La₃CuSnSe₇ [P6₃]
functional: rSCAN
calculated minimum direct energy gap: 1.681 eV

Cd2YAsO6 [R3]
functional: MACE-MPA-0 (machine-learned potential)
minimum optical phonon frequency ω_min at the Γ point (imaginary modes negative): 80.06 cm-1

InGaAl4Te6 [Cm]
functional: HSE06+D3(BJ)
formation energy per atom: -0.39 eV atom⁻¹

CuAgAl₂O₄ [I-4]
functional: MACE-MPA-0 (machine-learned potential)
atomic volume: 12.3 Å³/atom

Zr3CN2 [P-3m1]
functional: PBEsol
formation energy per atom: -1.63 eV atom⁻¹

InAs [Cmc2₁]
functional: r²SCANh
calculated VBM–CBM gap: 0.58 eV
lab value: InAs (zinc blende, F-43m): band gap 0.36 eV

SnPbS₄ [I422]
functional: LDA
remark: doubtful: it includes the strain energy of another functional's geometry
formation energy referenced to the I4/mcm phases of PbS₂ and SnS₂: 2.244 meV/atom

Hg2Be3S3Te2 [R3m]
functional: MACE-MPA-0 (machine-learned potential)
formation energy per atom: -0.34 eV atom⁻¹

SnGe₆C [Cm]
functional: PET-OMAD-S (machine-learned potential)
atomic volume: 20.7 Å³/atom

TiZn₂Si [P4/mmm], +2% (001) biaxial strain
functional: MACE-MPA-0 (machine-learned potential)
remark: without LO-TO splitting
maximum zone-center phonon frequency (no LO-TO splitting): 268 cm-1

La₂Zn₂PSbO₂ [P4mm]
functional: PET-OMAD-S (machine-learned potential)
atomic volume: 19.0 Å³/atom

LaIrCuZn [R3m]
functional: PBEsol
θD from the mean sound velocity: 229.9 K

δ-TiN, +1% (001) biaxial strain
functional: r2SCAN
resistivity ρ at 300 K: 18.4 uOhm cm
lab value: unstrained TiN (Fm-3m): resistivity 21.7 μΩ cm (bulk)

InGaZnO₄ [R3m], uniaxially strained by -1.5% along [1-100]
functional: HSE06
calculated minimum direct energy gap: 2.974 eV
lab value: unstrained InGaZnO4 (R-3m): band gap 3.27 eV (powder, optical gap)

Pb₄MgS₃Se₂ [I4mm]
functional: PET-OMAD-S (machine-learned potential)
formation energy per atom: -0.66 eV atom⁻¹

AlCd [P-3m1], 2 + 2 superlattice
functional: PBEsol
density of states within about 0.4 eV of the Fermi energy: 0.347 states/eV per atom

MgScTi [P4/nmm], with the lattice vectors of MgScZr
functional: PBEsol
ρλ along the c-axis: 29.61 10⁻¹⁶ Ω m²

RhCu2In [P4/mmm]
functional: LDA
density of states within about 0.2 eV of the Fermi energy: 0.239 states/eV per atom
average Fermi velocity: 6.670 10⁵ m/s

NiAs-type AlP [P6₃/mmc]
functional: HSE06
remark: without LO-TO splitting
maximum zone-center phonon frequency (no LO-TO splitting): 463 cm-1

LaPd₄Cu [Cmmm]
functional: HSE12s+SOC
calculated VBM–CBM gap: 0.00 eV

Zr₂SSe₃ [P-3m1]
functional: HSE06
conduction-band effective mass: 0.49 m0

Al₂O₃ [Cmc2₁], +1% (001) biaxial strain
functional: PBEsol
minimum optical phonon frequency ω_min at the Γ point (imaginary modes negative): 157.0 cm-1
Tr(κL)/3 at room temperature: 29.03 W/m-K
average lattice thermal conductivity of the isotopically pure crystal at room temperature: 29.07 W/m-K
lab value: unstrained Al2O3 (phase not stated): thermal conductivity 40 W/(m K) (single crystal, 300 K)

Ti4Ru [I4/m]
functional: LDA
calculated VBM–CBM gap: 0.00 eV

TiGeN₂O [Cc]
functional: vdW-DF3-opt2
atomic volume: 15.4 Å³/atom

WMoS₄ [P-6m2], +1.5% (0001) biaxial strain
functional: HSE06+D3(BJ)
calculated minimum direct energy gap: 1.723 eV
lab value: unstrained WMoS4 (alloy, P63/mmc): smallest direct gap 1.92 eV (80 K, reflectance)

Si₅C [P-6m2]
functional: r²SCAN+SOC
atomic volume: 16.7 Å³/atom

Nb5Ru [P4/mmm], +0.8% uniaxial strain along [100]
functional: HSE06
density of states within about 0.2 eV of the Fermi energy: 0.666 states/eV per atom
elastic strain energy: 0.637 meV/atom
uniaxial stress σ (positive in tension): 0.826 GPa

Ba₂Zn₄Al₂SiGe [Amm2]
functional: PET-MAD-S 1.6 (machine-learned potential)
atomic volume: 21.6 Å³/atom

NaKInGaF₆ [F-43m]
functional: HSE06
atomic volume: 14.8 Å³/atom

Cd₄MgZnSe₅Te [Cm], -1% (001) biaxial strain
functional: LDA
atomic volume: 27.0 Å³/atom

WTeCl₄ [P-1]
functional: HSE06+D3(BJ)
remark: doubtful
conduction-band effective mass: 1.43 m0

InBiTe₂ [C2/m]
functional: MACE-MPA-0 (machine-learned potential)
G_VRH: 6.81 GPa
Young's modulus (Voigt–Reuss–Hill average): 18.77 GPa
highest Γ-point phonon frequency of the simulation cell: 132.5 cm-1
Poisson's ratio (Voigt–Reuss–Hill average): 0.379
longitudinal sound speed in the polycrystalline material: 2.364 km s⁻¹
vt (polycrystal): 1.045 km s⁻¹